rhombohedral Zn3HgOTe3 (space group #160) | GGA-PBEsol (remark: without LO-TO splitting) | highest phonon wavenumber at q = 0 (without LO–TO splitting): 513 1/cm
hexagonal Ba2Zn2SiPb (space group #187) | MACE-MPA-0 (machine-learned potential) (remark: without LO-TO splitting) | highest phonon wavenumber at q = 0 (without LO–TO splitting): 186 1/cm
tetragonal Pt3Mo (space group #123) | r2SCAN meta-GGA (remark: without LO-TO splitting) | highest phonon wavenumber at q = 0 (without LO–TO splitting): 236 1/cm
Ti3Pt (space group Pm-3n), +1% biaxial strain in the (111) plane | r2SCAN meta-GGA (remark: without LO-TO splitting) | highest phonon wavenumber at q = 0 (without LO–TO splitting): 306 1/cm
orthorhombic silicon carbide (SiC) (space group #44), +3% equibiaxial strain in (001) | GGA-PBEsol (remark: without LO-TO splitting) | highest phonon wavenumber at q = 0 (without LO–TO splitting): 844 1/cm; vs expt.: unstrained SiC (3-layer polytype, F-43m): highest zone-centre phonon 795 cm⁻¹ (Raman)
tetragonal ZrTi2N3 (space group #139) | GGA-PBEsol (remark: without LO-TO splitting) | highest phonon wavenumber at q = 0 (without LO–TO splitting): 605 1/cm
Cu3TaSe3Te (space group R3m) | GGA-PBEsol (remark: without LO-TO splitting) | highest phonon wavenumber at q = 0 (without LO–TO splitting): 277 1/cm
Ca2SF2 (space group P-3m1) | r2SCAN meta-GGA (remark: without LO-TO splitting) | highest phonon wavenumber at q = 0 (without LO–TO splitting): 330 1/cm
tetragonal NiCo5 (space group #123), in the Rh5Ni lattice | SevenNet-0 (machine-learned potential) (remark: without LO-TO splitting) | highest phonon wavenumber at q = 0 (without LO–TO splitting): 147 1/cm
cubic ZnNiCoZr (space group #216), uniaxial strain ε = -0.5% along [111] | HSE06 hybrid DFT (remark: without LO-TO splitting) | highest phonon wavenumber at q = 0 (without LO–TO splitting): 235 1/cm
NiAl3 (space group C2/m) | vdW-DF2 (remark: doubtful: it relaxed to a cell whose proportions differ from the given one's by over 8%; without LO-TO splitting) | highest phonon wavenumber at q = 0 (without LO–TO splitting): 383 1/cm
orthorhombic Ir6Lu2YCa3 (space group #65) | PET-OMat-S (machine-learned potential) (remark: without LO-TO splitting) | highest phonon wavenumber at q = 0 (without LO–TO splitting): 242 1/cm